Computed values

Formula	Space group	Case	observed	Functional	Remark	Result
MnFe$_2$O$_4$ (Mn ferrite)	#2	-	-	r2SCAN+U	-	computed least direct gap 0.55 eV
NaAgHfF$_6$	#174	-	-	DFT-r2SCAN	-	volume 12 Å³/atom
NiAg$_7$O$_2$	#166	ion: Ag, by: vacancy	-	the learned potential PET-OMat (on structures that it relaxed and DFT didn't)	-	migration barrier for Ag by vacancies, by a learned potential 0.59 eV
LiAgAl$_2$Te$_4$	#82	-	-	r2SCAN+rVV10	-	volume 30 Å³/atom
WOCl$_3$ (tungsten oxytrichloride)	#136	spin-restricted	-	r2SCAN+rVV10	-	volume 22 Å³/atom
LaRh$_2$Sb$_2$	#129	-	-	DFT-r2SCAN	-	energy of formation -0.9 eV/atom
GaMnAg2Te4	I-4	-	-	DFT-r2SCAN	-	energy of formation -0.3 eV/atom
SrEuNb$_2$O$_6$	#44	-	-	DFT-r2SCAN	-	volume 13 Å³/atom
CoUO$_4$	#74	-	-	r2SCAN+U	-	net moment 0.0 μB/atom
CeFeRh$_6$	#123	-	-	DFT-r2SCAN	-	net moment 0.0 μB/atom
RbCuVS$_4$	#82	-	-	DFT-r2SCAN	-	volume 25 Å³/atom
Rb$_4$ZnCrSe$_4$	#67	-	-	DFT-PBE	-	computed band gap 1.1 eV
Cs$_5$Co$_3$O$_8$	#82	-	-	r2SCAN+U	the magnetic order is undecided	largest atomic moment 2.88 μB; magnetisation 0.21 T; lead of parallel spins over the best other order -240.8 meV per magnetic atom
Rb$_2$TeSe$_4$	#12	gap: G0W0, wavelength: 589, thickness: 500	-	r2SCAN+rVV10 with independent particles and G0W0's gap	-	spread of the onset of absorption between polarisations 0.27 eV; absorption coefficient at 589 nm 1.42 per μm; limiting solar efficiency of a film 500 nm thick 19.1 %; electronic permittivity by independent particles 7.15
RbKV$_2$H$_6$	#187	-	-	r2SCANh	-	computed band gap 3.3 eV
RbMn$_3$CrO$_8$	#160	-	-	r2SCAN+rVV10	-	shear modulus 32 GPa; Young's modulus 82 GPa
Mo(OH)$_3$	#2	-	-	r2SCAN+rVV10	-	net moment 0.0 μB/atom
Li$_2$CaSn	#194	-	-	DFT-PBE	-	volume 26 Å³/atom
RbCdCl$_3$ (rubidium cadmium chloride)	#123	-	RbCdCl3 (Pnma): volume = 26.90 Å³/atom (diffraction)	r2SCAN+rVV10	-	volume 27 Å³/atom
Ca$_2$NiMnO$_6$	#146	-	-	r2SCAN+U	-	density 4.24 g/cm³; energy above competing phases 86 meV/atom
CdFe$_2$Se$_4$	#16	-	-	r2SCAN+rVV10	-	largest atomic moment 3.30 μB; magnetisation 0.00 T
CaCeGa$_4$	#191	-	-	DFT-r2SCAN	-	energy of formation -0.7 eV/atom
FeVO(PO$_4$)	#2	-	-	r2SCAN+U	-	net moment 0.0 μB/atom
NpPdPb	#194	-	-	DFT-PBE	-	largest atomic moment 3.77 μB; magnetisation 0.76 T; size of the spin polarisation at Fermi level 82 %; lead of parallel spins over the best other order 17 meV per magnetic atom